First-principles data

With PBEsol, we obtain for tetragonal MnFe2Ni9 in No. 123 (-1.5% biaxial strain in the (110) plane) a density of states N(E) averaged over approximately E_F ± 0.4 eV of 0.801 states/eV per atom, a spin polarization near the Fermi level of -33.65 %, a maximum site-projected spin moment of 3.070 Bohr magnetons, a total energy per atom referenced to zero strain of 7.279 meV/atom and an average in-plane normal stress (+ tensile, − compressive) of -6.907 GPa.

Calculations on hexagonal Ag2In in No. 194 (at 6 GPa) with PBE yield an average volume per atom of 18.4 Å3/atom.

Calculations on trigonal SnGeSSe3 in No. 156 (-0.8% biaxial strain in the (0001) plane) with r²SCAN+D3(BJ) yield a strain perpendicular to the (0001) plane of 0.657 %.

With PET-OMat-S+D3(BJ) (machine-learned potential), we obtain for orthorhombic Ca6As2Cl3Br3 in No. 47 an average volume per atom of 27.8 Å3/atom.

With LDA, we obtain for orthorhombic CsKCl2 in No. 63 a CBM effective mass of 0.43 m0.

Calculations on fcc aluminium with PBEsol yield an average volume per atom of 16.1 Å3/atom. When it is measured, the volume is 16.60 Å³/atom (diffraction).

Calculations on hexagonal graphite (carbon) (+1% biaxial strain in the (0001) plane) with GFN1-xTB (tight binding) yield a total energy per atom referenced to zero strain of 7.774 meV/atom and an average in-plane normal stress (+ tensile, − compressive) of 14.32 GPa.

With MACE-MPA-0 (machine-learned potential), we obtain for monoclinic TaNb3V2C3 in No. 8 (+2.25% shear strain between [001] and [010]) a total energy per atom referenced to zero strain of 1.202 meV/atom and a shearing stress of 1.308 GPa.

Calculations on tetragonal MnCoNi6 in No. 123 (-0.8% biaxial strain in the (001) plane) with PBE yield a total magnetic moment per atom of 1.09 μB per atom.

With MACE-MPA-0 (machine-learned potential), we obtain for trigonal ScAlBN3 in No. 156 (remark: without LO-TO splitting) a highest-frequency Γ mode without LO–TO splitting of 986 cm⁻¹.

With PBE, we obtain for PbCdSeTe in R3m (at 4 GPa) a relative volume change of -6.870 %.

With GFN1-xTB (tight binding), we obtain for wurtzite carborundum (+1% biaxial strain in the (0001) plane) a total energy per atom referenced to zero strain of 3.396 meV/atom and an average in-plane normal stress (+ tensile, − compressive) of 4.727 GPa.

Calculations on tetragonal LuPd2 in No. 139 with LDA yield a density of states N(E) averaged over approximately E_F ± 0.2 eV of 0.592 states/eV per atom.

With PBE+D3, we obtain for trigonal HgCdSe2 in No. 156 a lowest zone-centre optic mode frequency (negative when imaginary) of 20.75 cm⁻¹.

With PET-OMat-S (machine-learned potential), we obtain for orthorhombic Co2TaO4 in No. 74 a lowest zone-centre optic mode frequency (negative when imaginary) of -33.51 cm⁻¹.

With r²SCAN, we obtain for tetragonal barium aluminum tantalate in No. 123 a polycrystalline shear modulus in the Voigt-Reuss-Hill approximation of 117.5 GPa, an aggregate Young's modulus Y (VRH) of 287.8 GPa, a single-crystal elastic constant C11 of 342.0 GPa, a single-crystal elastic constant C12 of 110.9 GPa and a single-crystal elastic constant C13 of 110.7 GPa.

With PBE, we obtain for rhombohedral ScGaAl2O6 in No. 146 a static relative permittivity of 15.5.

With PBE, we obtain for B2 MgLa in No. 221 an average volume per atom of 31.1 Å3/atom. When it is measured, the volume is 31.17 Å³/atom (diffraction).

Calculations on rhombohedral Mg2SnSiO6 in No. 146 (+3.6% uniaxial strain along [0001], other dimensions held) with r²SCAN yield a total energy per atom referenced to zero strain of 10.81 meV/atom and a uniaxial stress (+ tensile, − compressive) of 9.387 GPa.

With r²SCAN, we obtain for orthorhombic lead zirconate titanate 50/50 in No. 25 a computed energy band gap of 2.65 eV.

Calculations on monoclinic GaAl3N4 in No. 8 (-2.25% biaxial strain in the (001) plane) with PW91 yield a directional harmonic mean hole mass ⟨1/m_h*⟩⁻¹ of 0.677 m0.

With MS2, we obtain for trigonal TaSiC2 in No. 156 (remark: doubtful: it includes the strain energy of another functional's geometry) an enthalpy of formation of 0.18 eV/atom.

Calculations on tetragonal ScBN2 in No. 123 with PBE (remark: without LO-TO splitting) yield a highest-frequency Γ mode without LO–TO splitting of 702 cm⁻¹.

With LDA, we obtain for hexagonal K3Cl2I in No. 187 an average volume per atom of 31.8 Å3/atom.

Calculations on trigonal TiSiC2 in No. 156 with LDA (remark: doubtful: it includes the strain energy of another functional's geometry) yield an enthalpy of formation of -0.10 eV/atom.

With r²SCAN, we obtain for rhombohedral Na2TaNbO6 in No. 146 (remark: without LO-TO splitting) a highest-frequency Γ mode without LO–TO splitting of 796 cm⁻¹.

Calculations on Cd2SSe in P3m1 with LDA yield an average volume per atom of 25.7 Å3/atom.

With PBE, we obtain for Co3Pt2Ni3 in P-4m2 (+1.6% biaxial strain in the (001) plane) a total magnetic moment per atom of 1.00 μB per atom.

With vdW-DF-cx, we obtain for alpha-Sr2VO4 in I4/mmm (-0.75% biaxial strain in the (110) plane) a density of states N(E) averaged over approximately E_F ± 0.2 eV of 0.321 states/eV per atom, a spin polarization near the Fermi level of 82.89 % and a maximum site-projected spin moment of 0.734 Bohr magnetons.

With LDA, we obtain for tetragonal Mg2Co3Ni3C2 in No. 99 a density of states N(E) averaged over approximately E_F ± 0.2 eV of 0.675 states/eV per atom.

Calculations on monoclinic CoNiB2 in No. 11 (-0.8% uniaxial strain along [001]) with PET-OMAD-S (machine-learned potential) yield an average volume per atom of 7.7 Å3/atom.

Calculations on a 2D sheet of WReSSe3 with PBEsol yield an average nearest-neighbor distance of 2.439 Å, a separation of the outermost nuclei along the surface normal of 3.441 Å, a length of lattice vector a of 3.169 Å, a b of 5.654 Å and a ⟨d⟩ from the Re site to its 6 NNs of 2.488 Å.